DFT results

At the LDA level, TaMoS4 (tantalum molybdenum sulfide) (P-6m2, #187) (ε_biax = -2% in the (0001) plane) shows a density of states N(E) averaged over approximately EF ± 0.2 eV of 0.393 states/eV per atom.

At the rev-vdW-DF2 level, Ga2MnGeTe5 (P3m1, #156) shows a density of states N(E) averaged over approximately EF ± 0.2 eV of 0.477 states/eV per atom, a spin polarization near the Fermi level of -5.41 % and a maximum local spin moment of 3.499 μ_B.

According to PBE, MoReS4 (molybdenum rhenium sulfide) (P-6m2, #187) has a density of states N(E) averaged over approximately EF ± 0.2 eV of 0.526 states/eV per atom, a spin polarization near the Fermi level of 21.42 % and a maximum local spin moment of 0.438 μ_B.

According to LDA, PdAgCu2 intermetallic (P4/mmm, #123) (ε_biax = +1.5% in the (001) plane) has a density of states N(E) averaged over approximately EF ± 0.2 eV of 0.270 states/eV per atom and a mean Fermi speed of 8.569 10⁵ m/s.

According to PBEsol, Ga2PAs (R-3m) has a density of states N(E) averaged over approximately EF ± 0.2 eV of 0.454 states/eV per atom, a mean Fermi speed of 8.384 10⁵ m/s, an intraband plasma frequency ωp (isotropic average) of 7.856 eV, a bare in-plane plasma frequency ωp,ab of 7.843 eV, a Drude plasma energy ħω_p along the c axis of 7.881 eV and an orientationally averaged ρλ figure of merit of 8.359 10⁻¹⁶ Ω m².

According to LDA, rutile rhodium dioxide (+2.25% uniaxial strain parallel to [110]) has a density of states N(E) averaged over approximately EF ± 0.2 eV of 0.591 states/eV per atom, an energy difference ΔE with respect to the unstrained lattice of 7.193 meV per atom and an applied uniaxial stress (σ > 0 for tension) of 9.745 GPa.

According to r2SCAN, MnP-type tungsten phosphide (Pnma, #62) has a density of states N(E) averaged over approximately EF ± 0.2 eV of 0.375 states/eV per atom.

According to WC, Co2PdPt intermetallic (P21/m, #11) has a density of states N(E) averaged over approximately EF ± 0.2 eV of 1.080 states/eV per atom, a spin polarization near the Fermi level of -66.99 % and a maximum local spin moment of 1.890 μ_B.

At the PBEsol level, Co2NiCu2Al5 intermetallic (P4mm, #99) shows a density of states N(E) averaged over approximately EF ± 0.2 eV of 0.372 states/eV per atom, a spin polarization near the Fermi level of 11.95 % and a maximum local spin moment of 0.416 μ_B.

According to PBEsol, TiTaO4 (Cmmm) (+1% biaxial strain in the (100) plane, other dimensions held) has a density of states N(E) averaged over approximately EF ± 0.2 eV of 0.532 states/eV per atom, a spin polarization near the Fermi level of 47.27 %, a maximum local spin moment of 0.459 μ_B, an energy difference ΔE with respect to the unstrained lattice of 3.330 meV per atom and an average in-plane stress (tensile positive) of 5.293 GPa.

According to LDA, Mg4VN4 (magnesium vanadium nitride) (P-43m, #215) (ε_biax = -1.2% in the (001) plane) has a density of states N(E) averaged over approximately EF ± 0.2 eV of 0.331 states/eV per atom, a spin polarization near the Fermi level of 99.83 % and a maximum local spin moment of 1.118 μ_B.

At the PBEsol level, Ag3Zn3Ga2 intermetallic (Pmm2, #25) shows a density of states N(E) averaged over approximately EF ± 0.2 eV of 0.220 states/eV per atom.

According to PBEsol, SrRuO3 (I4/mcm) has a density of states N(E) averaged over approximately EF ± 0.2 eV of 0.530 states/eV per atom, a spin polarization near the Fermi level of -20.18 % and a maximum local spin moment of 0.868 μ_B. When SrRuO3 (Pnma) is measured, the ordered moment is 1.4 μB (for Ru, at a low temperature, by neutron diffraction, on a powder).

At the r2SCAN level, AgInSn2 intermetallic (P-6m2, #187) (-2% uniaxial strain parallel to [11-20]) shows a density of states N(E) averaged over approximately EF ± 0.2 eV of 0.431 states/eV per atom, an energy difference ΔE with respect to the unstrained lattice of 0.869 meV per atom and an applied uniaxial stress (σ > 0 for tension) of -0.214 GPa.

According to WC, In2GaSb3 (indium gallium antimonide) (P3m1, #156) (ε_biax = +4.5% in the (10-10) plane) has a density of states N(E) averaged over approximately EF ± 0.2 eV of 0.058 states/eV per atom.

At the PBE level, alpha-Ta2C (P-3m1) (at 20 GPa) shows a density of states N(E) averaged over approximately EF ± 0.2 eV of 0.228 states/eV per atom, an intraband plasma frequency ωp (isotropic average) of 3.748 eV, a bare in-plane plasma frequency ωp,ab of 3.631 eV, a Drude plasma energy ħω_p along the c axis of 3.973 eV, an orientationally averaged ρλ figure of merit of 21.83 10⁻¹⁶ Ω m² and a ρ0λ within the basal plane of 23.25 10⁻¹⁶ Ω m².

At the LDA (VWN) level, HfTaSi2 (hafnium tantalum silicide) (R-3m, #166) (+2% strain along [11-20], no Poisson relaxation) shows a density of states N(E) averaged over approximately EF ± 0.2 eV of 0.560 states/eV per atom and a mean Fermi speed of 4.631 10⁵ m/s.

According to LAK, LaGe2TaO6 (P4/mmm, #123) has a density of states N(E) averaged over approximately EF ± 0.2 eV of 0.254 states/eV per atom.

At the PBEsol level, KBi2 intermetallic (Fd-3m, #227) (remark: doubtful) shows a density of states N(E) averaged over approximately EF ± 0.2 eV of 0.614 states/eV per atom.

According to revPBE+SOC, NiAs-type platinum monobismuthide has a density of states N(E) averaged over approximately EF ± 0.2 eV of 0.479 states/eV per atom and a mean Fermi speed of 8.160 10⁵ m/s.

At the LDA level, CuAl intermetallic (Pm-3m, #221) shows a density of states N(E) averaged over approximately EF ± 0.2 eV of 0.325 states/eV per atom and a mean Fermi speed of 9.017 10⁵ m/s.

According to optB88-vdW, Cu2CdSiO4 (P-3m1, #164) has a density of states N(E) averaged over approximately EF ± 0.2 eV of 0.418 states/eV per atom.

According to r2SCAN+rVV10, PbSiCSn (R3m, #160) (sheared by +2.25% between the [1-100] and [0001] axes) has a density of states N(E) averaged over approximately EF ± 0.2 eV of 0.339 states/eV per atom, a mean Fermi speed of 8.489 10⁵ m/s, an energy difference ΔE with respect to the unstrained lattice of -0.237 meV per atom and a σ_shear of -0.111 GPa.

According to AM05, PdZnAl4 intermetallic (I422, #97) (ε_biax = +2.4% in the (100) plane, all other strains zero) has a density of states N(E) averaged over approximately EF ± 0.2 eV of 0.378 states/eV per atom.

According to PBE, Li2LaPb intermetallic (Fm-3m, #225) has a density of states N(E) averaged over approximately EF ± 0.2 eV of 0.410 states/eV per atom, a mean Fermi speed of 5.668 10⁵ m/s, a polycrystalline shear modulus in the Voigt-Reuss-Hill approximation of 24.67 GPa, a modulus of elasticity (Hill average) of 61.37 GPa, a stiffness matrix element C11 of 77.45 GPa and a stiffness matrix element C12 of 21.11 GPa.

According to r2SCAN, Ti4NbN5 (titanium niobium nitride) (I4/m, #87) (ε_biax = -1.5% in the (001) plane) (remark: doubtful: the k-mesh, or the interpolation on it, may be too coarse) has a density of states N(E) averaged over approximately EF ± 0.2 eV of 0.356 states/eV per atom.

At the PW91 level, δ1-molybdenum mononitride shows a density of states N(E) averaged over approximately EF ± 0.2 eV of 0.564 states/eV per atom and a mean Fermi speed of 6.063 10⁵ m/s.

According to r2SCAN, CsTiSSe (Pmm2) has a density of states N(E) averaged over approximately EF ± 0.2 eV of 0.267 states/eV per atom, a mean Fermi speed of 1.133 10⁵ m/s, a spin polarization near the Fermi level of 98.80 % and a maximum local spin moment of 0.783 μ_B.

According to PBE+D4, HgIn intermetallic (R-3m, #166) (ε_biax = -2.25% in the (0001) plane, all other strains zero) has a density of states N(E) averaged over approximately EF ± 0.2 eV of 0.424 states/eV per atom and a mean Fermi speed of 12.40 10⁵ m/s.

At the PBEsol level, Na6CS (P-6m2, #187) shows a density of states N(E) averaged over approximately EF ± 0.2 eV of 0.225 states/eV per atom.

According to rVV10, Sr2RuFeO6 (strontium ruthenium iron oxide) (P4/mmm, #123) has a density of states N(E) averaged over approximately EF ± 0.2 eV of 0.487 states/eV per atom and a maximum local spin moment of 2.773 μ_B.

At the PBE+D3 level, BaSrPb2O6 (barium strontium lead oxide) (P4/mmm, #123) (remark: doubtful) shows a density of states N(E) averaged over approximately EF ± 0.2 eV of 0.105 states/eV per atom.